Simulation summary

orthorhombic Te (Immm)
functional: DFT-PBE
net magnetization: 0.00 μ_B/atom

Cs3Ag3Bi2 (R-3m)
functional: DFT-HSE06
computed min. direct gap: 1.88 eV

NaFeGe2O6 (C2/c)
functional: r²SCAN+U
E_form: -1.93 eV atom⁻¹

Cs2AgInCl6 double perovskite
functional: DFT-HSE06
computed E_gap: 2.43 eV

trigonal Sr6N3H2Br (P-3m1)
functional: r²SCANh
atomic volume: 21.3 Å³ per atom

orthorhombic FeOBr (Pmmn)
functional: r²SCAN+rVV10, for its lowest face
γs: 0.13 J m⁻²
E_vac − E_VBM for this surface: 6.91 eV

orthorhombic SrHf2O4F2 (Pbcn)
functional: r²SCAN+rVV10
E_form: -3.91 eV atom⁻¹

rhombohedral LiCr2RuO6 (R3)
functional: DFT-r2SCAN
remark: the magnetic order is undecided
net magnetization: 0.00 μ_B/atom

NaLaS2 (P-3m1)
functional: r²SCAN+rVV10
ρ: 3.62 g/cm3
atomisation energy per atom: 4.92 eV atom⁻¹

orthorhombic BeMnF4 (Cmcm)
functional: DFT-PBE
E_form: -2.76 eV atom⁻¹

monoclinic K2PbO2 (Cm)
functional: HSE06+D3
net magnetization: 0.00 μ_B/atom

Fe3Al2Ge (P6/mmm)
functional: DFT-r2SCAN
remark: the magnetic order is undecided
largest atom-resolved magnetic moment: 2.08 μB
saturation magnetization: 0.75 T
magnitude of the spin polarisation P at the Fermi energy: 15 %
energy advantage of parallel spin alignment over the best alternative arrangement: -0.2 meV per magnetic atom

cubic Eu2MgIn (Fm-3m)
functional: DFT-r2SCAN
atomic volume: 31.0 Å³ per atom

cubic Cs2PbBr6 (Fm-3m)
functional: HSEsol
net magnetization: 0.00 μ_B/atom

rhombohedral MgSn(OH)6 (R3)
functional: r²SCAN+rVV10
computed min. direct gap: 4.71 eV
measured: MgSn(OH)6 (cubic perovskite-type hydroxide, Pn-3): band gap = 4.09 eV (powder, 300 K, UV-Vis diffuse reflectance)

SiAs (P-3m1)
functional: r²SCAN+rVV10
atomic volume: 22.9 Å³ per atom